With r²SCAN, we obtain for substitutional Se on the S site (Se_S) in a sheet of YZnPS (1 out of 8) a calculated widest gap near the Fermi level of 1.423 eV and a calculated gap between filled and empty levels of 1.423 eV.
Calculations on substitutional Sb on the Zn site (Sb_Zn) (site 1 of 5) in MgZn5SSe5 in Cm, #8 (1 out of 15) with r²SCAN yield a calculated widest gap near the Fermi level of 0.671 eV and a calculated gap between filled and empty levels of 0.671 eV.
With HSE06, we obtain for YSeO3F in P21/c a calculated widest gap near the Fermi level of 5.904 eV and a calculated gap between filled and empty levels of 5.904 eV.
In experiments on undoped Cu2O (Pn-3m), the band gap is 2.17 eV (yellow exciton series). With r²SCANh, we obtain for substitutional As on the Cu site (As_Cu) in Cu2O in Pn-3m, #224 (1 out of 16) (remark: doubtful: the run may have ended in a false, metastable or unconverged electronic or spin state) a calculated widest gap near the Fermi level of 0.332 eV, a calculated gap between filled and empty levels of 0.000 eV, a net spin moment of the cell of 0.500 μB and a largest spin moment on one atom of 0.135 μB.
Measurements on undoped GeI2 (P-3m1) find a band gap of 2.59 eV (optical measurement). With DD-r²SCANH, we obtain for the neutral I self-interstitial (I_i) in GeI2 in R-3m, #166 (supercell of 36 atoms) a calculated widest gap near the Fermi level of 1.077 eV, a calculated gap between filled and empty levels of 0.988 eV, a net spin moment of the cell of 1 μB and a largest spin moment on one atom of 0.466 μB.
Calculations on substitutional As on the C site (As_C) in RbC2O2 in P-1, #2 (1 out of 12) with HSE06 yield a calculated widest gap near the Fermi level of 2.078 eV, a calculated gap between filled and empty levels of 1.490 eV, a net spin moment of the cell of 1 μB and a largest spin moment on one atom of 0.168 μB.
With HSE06, we obtain for neutral H at an interstitial site (H_i) in InCrO3 in R-3, #148 (supercell of 40 atoms) a calculated widest gap near the Fermi level of 1.123 eV, a calculated gap between filled and empty levels of 1.011 eV, a net spin moment of the cell of 25 μB and a largest spin moment on one atom of 3.630 μB.
Calculations on Cu substituting for Ca in titanite-type CaGe2O5 in C2/c (1 in 4) with HSE06 (remark: doubtful) yield a calculated widest gap near the Fermi level of 3.525 eV.
Calculations on P substituting for Ge (site 1 of 3) in Ti5Pt3Ni2Ge5 in C2 (1 in 10) with r²SCAN yield a calculated widest gap near the Fermi level of 0.743 eV and a calculated gap between filled and empty levels of 0.000 eV.
Calculations on substitutional S on the O site (S_O) (next to 1 Ta) in Ba3CaTa2O9 in P-3m1, #164 (11.1% S-doped) with PBEsol yield a calculated widest gap near the Fermi level of 2.412 eV and a calculated gap between filled and empty levels of 2.412 eV.
As measured, undoped ZnP2 (beta, monoclinic, P21/c) has a band gap of 1.6 eV (exciton optical spectroscopy). With HSE12, we obtain for Bi substituting for P (site 1 of 4) in β-ZnP2 in P21/c (1 in 32) (remark: doubtful: the cell isn't fully relaxed) a calculated widest gap near the Fermi level of 1.296 eV and a calculated gap between filled and empty levels of 1.296 eV.
Calculations on the neutral Pb vacancy (V_Pb) (site 2 of 2) in Mg4Pb4S7Se in C2/m, #12 (supercell of 32 atoms) with PBEsol yield a calculated widest gap near the Fermi level of 0.859 eV and a calculated gap between filled and empty levels of 0.000 eV.
Calculations on NbSi7N8O4 in P1 (close pair) with HSE06 yield a calculated widest gap near the Fermi level of 2.279 eV, a calculated gap between filled and empty levels of 2.033 eV and an interaction energy of the pair (negative for attraction) of -0.879 eV.
Calculations on substitutional Ge on the Ga site (Ge_Ga) (site 2 of 2) in Ag2CdZn3Ga2S8 in P1, #1 (1 out of 4) with DD-r²SCANH yield a calculated widest gap near the Fermi level of 1.401 eV, a calculated gap between filled and empty levels of 1.024 eV, a net spin moment of the cell of 1 μB and a largest spin moment on one atom of 0.189 μB.
Calculations on Rb2MnHgCl6 in R-3, #148 with r²SCAN+rVV10 (remark: not the ground state) yield a calculated widest gap near the Fermi level of 0.716 eV and a calculated gap between filled and empty levels of 0.716 eV.
Calculations on K replacing Rb in AgCsRbSb in P21/m, no. 11 (1 in 8) with r²SCAN yield a calculated widest gap near the Fermi level of 1.389 eV and a calculated gap between filled and empty levels of 1.389 eV.
Calculations on US2O9 in P-1 with TASK yield a calculated widest gap near the Fermi level of 3.004 eV and a calculated gap between filled and empty levels of 3.004 eV.
With HISS+SOC, we obtain for an atomically thin sheet of SnPtS2Se2 (remark: doubtful: the step to a band edge, which was taken from another method's bands, may not hold here) a calculated widest gap near the Fermi level of 1.829 eV and a calculated gap between filled and empty levels of 1.829 eV.
Calculations on the neutral S self-interstitial (S_i) in PbSnSSe in R3m, #160 (supercell of 32 atoms) with PBE0 yield a calculated widest gap near the Fermi level of 0.502 eV and a calculated gap between filled and empty levels of 0.502 eV.
Calculations on 2H-VSe2 in P6_3/mmc, #194 with SCAN0 (remark: doubtful) yield a calculated widest gap near the Fermi level of 1.048 eV and a calculated gap between filled and empty levels of 1.048 eV.
With HSE06, we obtain for neutral antisite Te on the Se sublattice (Te_Se) (site 3 of 3) in ZnInGaSe3Te in P1, #1 (supercell of 35 atoms) a calculated widest gap near the Fermi level of 1.934 eV and a calculated gap between filled and empty levels of 1.934 eV.
With DD-RSH-CAM, we obtain for substitutional Pb on the Na site (Pb_Na) in Na2MgH4Se2O10 in P-1, #2 (1 out of 4) a calculated widest gap near the Fermi level of 5.270 eV, a calculated gap between filled and empty levels of 5.270 eV, a net spin moment of the cell of 1 μB and a largest spin moment on one atom of 0.544 μB.
Calculations on substitutional Br on the Te site (Br_Te) (next to 2 Hg and 2 Zn) in HgZn3Te4 in Pmm2, #25 (1 out of 16) with HSE06 yield a calculated widest gap near the Fermi level of 1.413 eV and a calculated gap between filled and empty levels of 0.000 eV.
With HSE06, we obtain for substitutional Sn on the Sb site (Sn_Sb) in FrNa2SbS4 in I-42m, #121 (1 out of 4) a calculated widest gap near the Fermi level of 2.904 eV, a calculated gap between filled and empty levels of 0.000 eV, a net spin moment of the cell of 1 μB and a largest spin moment on one atom of 0.150 μB.